First-principles data

Q: What does PET-MAD-S 1.6 (machine-learned potential) give for C6NbTa4Ti (P3m1)?
A: The frequency of the lowest Γ-point optical mode (negative values denote imaginary frequencies) is 70.47 cm-1.

Task: estimate the HSE result for AlMgScY (F-43m).
Answer: frequency of the lowest Γ-point optical mode (negative values denote imaginary frequencies) 186.5 cm-1

Q: What does HSE give for NbPt2 (Immm)?
A: The frequency of the lowest Γ-point optical mode (negative values denote imaginary frequencies) is 107.9 cm-1.

Task: estimate the r²SCAN result for CsKSSb2Se3 (P1) (biaxially strained by -1.5% in the (001) plane).
Answer: frequency of the lowest Γ-point optical mode (negative values denote imaginary frequencies) 27.39 cm-1, mean high-frequency relative permittivity 5.222 and polarization-averaged long-wavelength refractive index 2.285

In experiments on CdTe (F-43m) at ambient pressure, the thermal conductivity is 7.5 W/(m K) (300 K). In experiments on CdTe (cubic, F-43m) at ambient pressure, the thermal conductivity is 6.3 W/(m K) (300 K).
Q: What does r²SCAN give for wurtzite cadmium telluride (external pressure of 2 GPa)?
A: The frequency of the lowest Γ-point optical mode (negative values denote imaginary frequencies) is 23.89 cm-1, the isotropic average of the lattice thermal conductivity tensor at room temperature is 4.314 W m⁻¹ K⁻¹, the lattice contribution to the thermal conductivity normal to the c axis at room temperature is 4.018 W m⁻¹ K⁻¹ and the average lattice thermal conductivity of the isotopically pure crystal at room temperature is 4.389 W m⁻¹ K⁻¹.

Task: estimate the GGA-PBEsol result for CGe2Pb2Ta (I-4m2).
Answer: frequency of the lowest Γ-point optical mode (negative values denote imaginary frequencies) -49.92 cm-1

Task: estimate the GGA-PBEsol result for AuMgO2 (C2/m).
Answer: frequency of the lowest Γ-point optical mode (negative values denote imaginary frequencies) -104.1 cm-1

Task: estimate the PET-OMAD-S (machine-learned potential) result for Hf4CN (I-4m2).
Answer: frequency of the lowest Γ-point optical mode (negative values denote imaginary frequencies) 110.9 cm-1

Task: estimate the r²SCAN result for chalcopyrite copper aluminum disulfide (biaxially strained by +1.5% in the (110) plane).
Answer: frequency of the lowest Γ-point optical mode (negative values denote imaginary frequencies) 80.81 cm-1

Task: estimate the r²SCAN result for Ga3InMg2O8 (R-3m).
Answer: frequency of the lowest Γ-point optical mode (negative values denote imaginary frequencies) 111.3 cm-1, isotropic average of the lattice thermal conductivity tensor at room temperature 16.75 W m⁻¹ K⁻¹, lattice contribution to the thermal conductivity normal to the c axis at room temperature 15.18 W m⁻¹ K⁻¹, κ_L along the c axis at room temperature 19.90 W m⁻¹ K⁻¹ and average lattice thermal conductivity of the isotopically pure crystal at room temperature 16.86 W m⁻¹ K⁻¹

Q: What does r²SCAN give for Mg3Se4Zn (Amm2) (biaxially strained by +2% in the (010) plane)?
A: The frequency of the lowest Γ-point optical mode (negative values denote imaginary frequencies) is 29.09 cm-1, the mean high-frequency relative permittivity is 4.531 and the polarization-averaged long-wavelength refractive index is 2.129.

Task: estimate the PET-MAD-S 1.6 (machine-learned potential) result for Al2Ga2P3Sb (R3m).
Answer: frequency of the lowest Γ-point optical mode (negative values denote imaginary frequencies) 50.94 cm-1

Q: What does GGA-PBEsol give for AgAu2Cu2 (C2/c) ((001) biaxial strain, ε_∥ = +1.5%, ε_⊥ = 0)?
A: The frequency of the lowest Γ-point optical mode (negative values denote imaginary frequencies) is 37.72 cm-1.

Q: What does r²SCAN give for SnNb2O6 (C2/c) (-2.4% uniaxial strain along [100])?
A: The frequency of the lowest Γ-point optical mode (negative values denote imaginary frequencies) is 57.28 cm-1, the mean high-frequency relative permittivity is 6.256 and the polarization-averaged long-wavelength refractive index is 2.501.

Task: estimate the GGA-PBEsol result for As2Ga3P (I-4m2) (biaxially strained by -1.2% in the (001) plane).
Answer: frequency of the lowest Γ-point optical mode (negative values denote imaginary frequencies) 67.13 cm-1, isotropic average of the lattice thermal conductivity tensor at room temperature 31.44 W m⁻¹ K⁻¹, lattice contribution to the thermal conductivity normal to the c axis at room temperature 34.04 W m⁻¹ K⁻¹ and average lattice thermal conductivity of the isotopically pure crystal at room temperature 32.06 W m⁻¹ K⁻¹

Q: What does GGA-PBEsol give for AsGa5Sb4 (Cm) (fixed In5AsSb4 cell)?
A: The frequency of the lowest Γ-point optical mode (negative values denote imaginary frequencies) is 52.74 cm-1.